Computed values

Crystal  Space group  Case  Theory  Remark  Result  lab value
intermetallic TaRuPt4  F-43m, #216  -  HSE06  -  total magnetic moment per atom 0.2 Bohr magnetons per atom  -
intermetallic TiNb2Mo3 (010) surface  Amm2, #38  11.4 Å film  r²SCAN  -  calculated electronic band gap 0.0 eV  -
MoP (molybdenum phosphide)  Pnma, #62  -  r²SCAN  -  volume per atom 15 Å3/atom  MoP (P-6m2): volume 14.35 Å³/atom (diffraction)
NbCoGe  P63mc  (11-20) surface, 6.0 Å film  LDA  doubtful  work function 4.6 eV  -
MgBi2O6 (magnesium bismuth oxide)  P42/mnm, #136  S_O (site 1 of 2), 1 in 24  r²SCAN  -  calculated E_gap (HOMO-LUMO) 0.080 eV  -
Ba2SH2  P-3m1, #164  -  GLLB-SC  -  CBM effective mass 0.72 m0  -
D0c Pt3Al  -  Pb_Al, 1 in 8  HSE03  -  DOS near E_F (about ±0.4 eV) 0.444 states/eV per atom  -
HfTi2N (hafnium titanium nitride)  Cmmm, #65  Cr_Ti, 1 in 18  HSE06  -  DOS near E_F (about ±0.4 eV) 0.325 states/eV per atom  -
Zr3GeN  Cmcm  -  HISS  -  DOS near E_F (about ±0.4 eV) 0.331 states/eV per atom  -
Sc4AsTe2Se2  C2/m, #12  -  r²SCAN  -  average distance from Se to its 5 nearest neighbors 2.796 Å; average distance from Te to its 5 nearest neighbors 2.920 Å  -
ZrNb5N6 (zirconium niobium nitride)  R32, #155  neutral O_i, 48-atom cell, from the pure elements  r²SCAN  -  formation energy E_f 0.7 eV  -
ZrNbCu2Si4 (zirconium niobium copper silicide)  P4mm, #99  neutral Si_Cu, 32-atom cell, from the pure elements  r2SCAN+rVV10  -  formation energy E_f 1.1 eV  -